Computed values

r2SCANh predicts that Bi5O36PbPtSc5Sr12 (No. 1) has a formation energy of -2.53 eV/atom.
r2SCAN+rVV10 predicts that AgInTe2 (silver indium telluride) (No. 115) has a compression modulus of 45 GPa. As measured, AgInTe2 (I-42d) has a bulk modulus of 34.01 GPa (powder).
the study of doping limits (r2SCAN, against HSE06's band edges) gives wurtzite GaN (P63mc) a p-type doping limit relative to the valence band maximum of 0.14 eV and an n-type Fermi-level pinning position below the conduction band edge of -1.20 eV.
r2SCAN predicts that Pr2PtS5 (No. 55) (remark: 4f moments left out) has a net magnetic moment μ of 0.00 μB per atom.
r2SCAN predicts that La2IrO4 (I4/mmm) has a calculated bandgap energy of 0.00 eV.
G0W0@r2SCAN (with r2SCAN's spin-orbit coupling added) gives K3OSb (No. 8) a calculated smallest direct gap from G0W0 with spin-orbit coupling of 2.09 eV and a calculated energy difference between the lowest direct and fundamental quasiparticle gaps (G₀W₀ including spin–orbit coupling) of 0.00 eV.
r2SCAN gives neutral Va_Sc in Co2Hf3Sc (No. 227) (in the scandium-rich limit) a defect formation enthalpy ΔH_f of 1.79 eV.
r2SCAN gives the (10-12) Ca2O3Th surface (No. 194) a surface formation energy of 0.92 J/m2.
HSE06 gives Rb2CuVTe2Se2 (Fdd2) a calculated lowest direct bandgap of 1.58 eV.
r2SCAN predicts that CuKS4TiZn (No. 40) has a formation energy of -1.18 eV/atom.
r2SCAN+rVV10, without spin-orbit coupling, at 300 K gives Y3AgSiSe7 (R3) a conduction-band density of states effective mass of 2.14 m_e and a DOS effective mass m_d* for holes of 2.50 m_e.
r2SCAN+rVV10 predicts that Ge4HfSc2Se9 (No. 2) has an average volume per atom of 24.0 Å³ per atom.